Static dielectric constant, by material and method

LuTaO4 (P2/c)
- calculated, DFT-HSE06: 19.7
- experiment: 16.2 (M'-type fergusonite, P2/a, ceramic, 300 K, infrared reflectivity fit)

Nd2O3 (P-3m1)
- calculated, DFT-r2SCAN: 20.4
- experiment: 19.7 (polycrystal, 298 K)

PbTiO3 (P4mm)
- calculated, DFT (LDA): 143.6
- experiment: 200 (perovskite, approximate value)
- experiment: 190 (ceramic, bulk)
- experiment: 203 (eps33, constant stress, poled)
- experiment: 210 (298 K)

B1 CdO
- calculated, r²SCAN+D3: 16.6
- calculated, DFT-HSE06: 18.6
- calculated, PBE0: 18.4
- experiment: 21.9
- experiment: 22
- experiment: 18.1